{"compound": "Ru9Rh", "space_group": "P-6m2", "system": "-3% biaxial strain in the (0001) plane", "method": "r2SCAN", "perpendicular strain ε⊥ along the (0001) normal [%]": 1.696}
{"compound": "LaCrGe₂", "space_group": "Cmcm, no. 63", "method": "WC", "DOS within ~0.2 eV of EF [states/eV per atom]": 0.578, "spin polarisation in the vicinity of the Fermi level [%]": -11.96, "largest atomic spin magnetic moment [μ_B]": 3.294}
{"compound": "MnNbGe₂", "space_group": "P2₁, no. 4", "method": "PET-OMat-S (machine-learned potential)", "V/N [Å³ per atom]": 15.9}
{"compound": "ScZrGa₂", "space_group": "Pmmm, no. 47", "system": "+1% equibiaxial strain in (001)", "method": "PBEsol", "DOS within ~0.2 eV of EF [states/eV per atom]": 0.771, "average band velocity magnitude at EF [10⁵ m/s]": 3.444, "energy difference ΔE with respect to the unstrained lattice [meV per atom]": 1.210, "average in-plane stress (tensile positive) [GPa]": 1.252}
{"compound": "Mg3Zn5SSe7", "space_group": "Pm", "system": "-1.5% biaxial strain in the (010) plane", "method": "PBE", "V/N [Å³ per atom]": 23.9}
{"compound": "CdI2-type platinum diselenide", "system": "1.5 GPa", "method": "PBE+D3(BJ)", "V/N [Å³ per atom]": 19.3, "experiment": "PtSe2 (P-3m1) at ambient pressure: volume = 20.18 Å³/atom (diffraction)"}
{"compound": "PdNiSi2", "space_group": "P21", "system": "-1.5% uniaxial strain along [001]", "method": "TPSS", "DOS within ~0.2 eV of EF [states/eV per atom]": 0.309}
{"compound": "NaAlTe₂", "space_group": "I4/mcm, no. 140", "method": "PBEsol", "V/N [Å³ per atom]": 27.8}
{"compound": "GaAlN₂", "space_group": "P3m1, no. 156", "system": "ε_[0001] = -1%, uniaxial", "method": "PBEsol", "V/N [Å³ per atom]": 10.8}
{"compound": "AgRu", "space_group": "Pmmn, no. 59", "method": "r2SCAN+rVV10", "DOS within ~0.4 eV of EF [states/eV per atom]": 0.920, "ΔE relative to the P-6m2 configuration [meV per atom]": -109.8}
{"compound": "AgNaO", "space_group": "P4/mmm, no. 123", "method": "r2SCAN", "calculated E_gap [eV]": 0.00}
{"compound": "TiPtSi₂", "space_group": "Pmn2₁, no. 31", "system": "+1.5% equibiaxial strain in (001), other strain components zero", "method": "r2SCAN", "DOS within ~0.2 eV of EF [states/eV per atom]": 0.412}
{"compound": "TiCo", "space_group": "Pm-3m, no. 221", "system": "12 GPa", "method": "RPBE", "remark": "doubtful", "largest atomic spin magnetic moment [μ_B]": 0.890}
{"compound": "GeSi₇", "space_group": "Amm2, no. 38", "method": "PBEsol", "lattice parameter along the a axis [Å]": 3.862, "b lattice parameter [Å]": 7.723, "lattice constant c [Å]": 10.92, "calculated density [g/cm3]": 2.745, "average nearest-neighbor distance [Å]": 2.357}
{"compound": "tetrarooseveltite (bismuth arsenate)", "system": "-1% equibiaxial strain in (001)", "method": "PBE", "perpendicular strain ε⊥ along the (001) normal [%]": 1.108}
{"compound": "NbTi3Si8", "space_group": "Pmm2", "method": "PBEsol", "DOS within ~0.4 eV of EF [states/eV per atom]": 0.331}
{"compound": "PtPdAu₆", "space_group": "P4/mmm, no. 123", "method": "MACE-MPA-0 (machine-learned potential)", "modulus of rigidity (Hill average) [GPa]": 32.57, "Young's modulus (Voigt–Reuss–Hill average) [GPa]": 91.08, "single-crystal elastic constant C11 [GPa]": 175.8, "single-crystal elastic constant C12 [GPa]": 135.7, "single-crystal elastic constant C13 [GPa]": 136.3, "single-crystal elastic constant C33 [GPa]": 176.1}
{"compound": "BC₂P", "space_group": "P222₁, no. 17", "system": "uniaxially strained by -3.6% along [100], zero transverse strain", "method": "PBE0@PBE", "calculated E_gap [eV]": 2.29}
{"compound": "InAuAl2P4", "space_group": "Pmm2", "system": "-0.8% uniaxial strain along [010]", "method": "GFN1-xTB (tight binding)", "energy difference ΔE with respect to the unstrained lattice [meV per atom]": 0.208, "applied uniaxial stress (σ > 0 for tension) [GPa]": -0.422}
{"compound": "Ti₂PtNiGe₂", "space_group": "P-4m2, no. 115", "method": "PBE", "conduction-band effective mass [m_e]": 0.95}
{"compound": "In5GaSe6", "system": "sheet, +3% biaxial strain in its plane", "method": "r2SCAN+rVV10", "VBM depth below vacuum [eV]": 6.07}
{"compound": "Rb₂Au₂I₃Cl₃", "space_group": "Fmm2, no. 42", "method": "PBE", "calculated density [g/cm3]": 4.626, "average nearest-neighbor distance [Å]": 2.744, "lattice parameter along the a axis [Å]": 11.41, "b lattice parameter [Å]": 11.60, "lattice constant c [Å]": 11.41, "average Rb-site bond length (12 nearest neighbors) [Å]": 4.084}
{"compound": "Nb₅VN₃", "space_group": "Cm, no. 8", "system": "+1.5% equibiaxial strain in (001), other strain components zero", "method": "PET-MAD-S 1.6 (machine-learned potential)", "energy difference ΔE with respect to the unstrained lattice [meV per atom]": 8.418, "average in-plane stress (tensile positive) [GPa]": 6.722}
{"compound": "ScGe (scandium monogermanide)", "space_group": "Fm-3m, no. 225", "method": "PET-MAD-S 1.6 (machine-learned potential)", "single-crystal elastic constant C11 [GPa]": 163.9, "single-crystal elastic constant C12 [GPa]": 21.29, "single-crystal elastic constant C44 [GPa]": -12.06}
{"compound": "Cd₃HgZn₂S₆", "space_group": "Cm, no. 8", "method": "PET-OMat-S (machine-learned potential)", "remark": "without LO-TO splitting", "highest Γ-point phonon frequency [cm-1]": 297}
{"compound": "BaSrBiCl", "space_group": "P4/mmm, no. 123", "method": "r2SCAN", "formation energy per atom [eV/atom]": -1.76}
{"compound": "HgBa₂Ca₂Cu₃O₈", "space_group": "P4/mmm, no. 123", "method": "r2SCAN", "V/N [Å³ per atom]": 14.9}
{"compound": "Cu₂PbZrS₄", "space_group": "Pm, no. 6", "method": "PBEsol", "average distance from the S site to the atoms in its nearest-neighbour shell [Å]": 2.420}
{"compound": "Zn2SeTe", "space_group": "P3m1", "system": "-1% biaxial strain in the (11-20) plane", "method": "PBEsol", "lattice parameter along the a axis [Å]": 4.105, "lattice constant c [Å]": 6.716, "calculated density [g/cm3]": 5.665, "average nearest-neighbor distance [Å]": 2.474, "shortest Zn–X distance (X in the first shell) [Å]": 2.426, "d_max from Zn to its first coordination shell [Å]": 2.608}
{"compound": "Hg₄SSe₂Te", "space_group": "Cm, no. 8", "method": "LDA", "formation energy per atom [eV/atom]": -0.23}
{"compound": "B₂NAs", "space_group": "P-4m2, no. 115", "method": "rSCAN", "V/N [Å³ per atom]": 9.5}
{"compound": "NaLaHfZrO₆", "space_group": "I-4, no. 82", "method": "MACE-MPA-0 (machine-learned potential)", "V/N [Å³ per atom]": 13.7}